HSE06 hybrid DFT gives bismuth niobate (BiNbO4) (C2/c, no. 15) a smallest first-neighbour distance of bismuth of 2.364 Å and a first-shell Bi bond distance (max.) of 2.593 Å.
GGA-PBEsol predicts that ordered Mg0.5Zn0.5O (P4/nmm, no. 129) (at 4.5 GPa) has a lowest zone-centre optic mode frequency (negative when imaginary) of 123.7 cm⁻¹, a lattice thermal conductivity (κ_xx + κ_yy + κ_zz)/3 at room temperature of 17.07 W/m·K, a κ_L (⊥ c, 300 K) of 19.01 W/m·K and a mean κ_lat of the monoisotopic crystal at room temperature of 17.46 W/m·K.
r2SCAN meta-GGA gives As1 Ba2 K1 O5 (Immm, no. 71) (remark: without LO-TO splitting) an ω_max(Γ) of 613 cm⁻¹.
PET-OMat-S (machine-learned potential) gives InGaAl4N6 (Cm) a Voigt–Reuss–Hill shear modulus of 101.9 GPa, a modulus of elasticity (Hill average) of 255.3 GPa, a Poisson's ratio (Voigt–Reuss–Hill average) of 0.253, an empirical-model Hv of 15.38 GPa, an aggregate compressional wave velocity V_P of 8.292 km/s and a S-wave velocity of the polycrystalline material of 4.768 km/s.
r²SCAN+D3(BJ)-ATM predicts that ordered Ba0.5Ca0.5O (P63/mmc, no. 194) has a hole eff. mass (directional harmonic avg.) of 0.881 mₑ.
r2SCAN meta-GGA gives Ag1 S1 Se1 Y1 (R-3m, no. 166) a mean atomic volume of 23 Å³ per atom.
HSE06 hybrid DFT predicts that Mg4PdAl (I422) has a bulk modulus K of 59 GPa.
GGA-PBEsol gives Hf3NbC4 (Pm-3m) a mean density of states in a window of roughly ±0.2 eV centred on E_F of 0.204 states/eV per atom, a Voigt–Reuss–Hill shear modulus of 199.7 GPa, a modulus of elasticity (Hill average) of 479.8 GPa, a C11 of 571.4 GPa, a C12 of 115.6 GPa and a C44 of 182.8 GPa.
r²SCAN+SOC predicts that In1 La1 N1 Sc2 (P4/mmm, no. 123) (remark: doubtful: the cell and its end members may not have kept one structure) has a ΔE_mix vs. Pm-3m Sc3InN and Pm-3m La3InN of 166.0 meV atom⁻¹.
PBEsol on HSE06 bands + SOC predicts that ordered Ga0.5Al0.5BN2 (Cm, no. 8) (-2.4% biaxial strain in the (100) plane) has a one-third of the trace of the electron mobility tensor at room temperature of 68.31 cm²/(V s), a 300 K electron mobility averaged within the strain plane of 84.14 cm²/(V s), an electron mobility μ_e normal to the strain plane at room temperature of 36.64 cm²/(V s), a hole mobility at room temperature averaged over x, y and z of 71.81 cm²/(V s), an average μ_h in the strain plane at room temperature of 96.35 cm²/(V s) and a hole drift mobility perpendicular to the plane of strain (T = 300 K) of 22.73 cm²/(V s).
DFT-LDA gives Cu3 Ru1 (I4/mmm, no. 139) an enthalpy of formation of 0.3 eV atom⁻¹.
PET-OMAD-S (machine-learned potential) predicts that orthorhombic BaF2 (Pnma) has a mean atomic volume of 18 Å³ per atom. In experiments on BaF2 (Fm-3m), the volume is 19.86 Å³/atom (diffraction).